{"formula": "monoclinic barium lanthanum bismuth oxide (Ba2LaBiO6)", "sg": "No. 14", "xc": "hybrid DFT (HSE06)", "calculated least direct gap [eV]": 3.93, "calculated band gap with spin-orbit coupling [eV]": 3.64, "density [g/cm³]": 7.07, "energy above competing phases [meV/atom]": -56, "lab value": "Ba2LaBiO6 (C2/m): band gap 1.6 eV (optical absorption)"}
{"formula": "Tb5Pd2Sb", "sg": "I4/mcm", "case": "(001) surface", "xc": "DFT (r2SCAN)", "adsorption energy of NH3 by r2SCAN [eV]": -1.13}
{"formula": "monoclinic ordered NiGe0.5Si0.5", "sg": "No. 11", "case": "beryllium interstitial defect", "xc": "DFT (r2SCAN)", "volume that one added Be atom takes up [Å³]": 8.8, "change of the cell's net moment with one Be atom added [μB]": 0.00}
{"formula": "beta-TaON", "case": "(11-1) slab", "xc": "DFT (r2SCAN)", "surface energy [J/m²]": 1.44}
{"formula": "Zr6Sb2N", "sg": "Amm2", "case": "(011) surface", "xc": "DFT (r2SCAN)", "remark": "perhaps lowered by a distortion", "surface energy [J/m²]": 1.26}
{"formula": "tetragonal Zr3GeO8", "sg": "No. 121", "xc": "r2SCAN (on a learned potential's structures, which DFT didn't relax again where its forces were small, with any size correction from that potential's own relaxations)", "migration barrier for interstitial Cu along the easiest path [eV]": 1.173}
{"formula": "hexagonal lanthanum zinc aluminum sulfide (La3ZnAlS7)", "sg": "No. 173", "case": "(10-10) slab", "xc": "the study of adsorption in HSE06 (starting from r2SCAN's structures)", "adsorption energy of CO by HSE06 [eV]": -0.33}
{"formula": "monoclinic lanthanum manganese gallium antimonide (La18Mn8GaSb36)", "sg": "No. 5", "xc": "DFT (r2SCAN)", "shear modulus [GPa]": 29, "Young's modulus [GPa]": 74}